Compound & Symmetry & Case & Method & Remark & Result & expt. \\
\hline
(11$\bar{2}$0) CdZn$_{2}$O$_{3}$ surface & P3m1, trigonal & 6.7 Å thick film & PBEsol+D3 & - & ionization potential (IP) 5.84 eV & - \\
(100) tetragonal ZrO$_{2}$ surface & - & 5.4 Å thick film & PBEsol & - & electron affinity 2.26 eV & ZrO2 (phase not stated): electron affinity 2.5 eV \\
(001) BaSiN$_{2}$ surface & Cmce, orthorhombic & 7.6 Å thick film & HSE06@PBE & - & ionization potential (IP) 3.92 eV & - \\
CdGeAs$_{2}$ & Amm2, orthorhombic & germanium-site indium (site 1 of 2), 12.5% In-doped & PBE & - & unit-cell edge length a 8.486 Å; lattice constant b 8.391 Å; c 12.15 Å; mean dopant-site bond length (CN = 4) 2.721 Å; relative change in volume per atom 0.645 % & - \\
(010) PtPdSi$_{2}$ surface & Pmc2$_{1}$, orthorhombic & 12.1 Å thick film & PBE & - & electron work function 4.76 eV & - \\
SnPtS$_{2}$Se$_{2}$ & P2/m, monoclinic & - & rev-vdW-DF2 & doubtful: the gap is so narrow that the bands may be inverted & hole conductivity effective mass (directional harmonic mean) 0.266 m_e & - \\
(010) CdZn$_{3}$O$_{4}$ surface & Cm, monoclinic & 5.0 Å thick film & PBEsol & - & average distance from each atom to its closest neighbor 1.927 Å; extent of the slab's atomic coordinates along the surface normal 3.582 Å; minimum interatomic distance 1.862 Å & - \\
(11$\bar{2}$0) CdZnSSe surface & P3m1, trigonal & 8.1 Å thick film & PBE0@PBE & - & calculated E$_{g}$ 3.67 eV & Cd0.5Zn0.5S0.5Se0.5 (wurtzite, P63mc): band gap 2.45 eV (film, 300 K, optical transmission) \\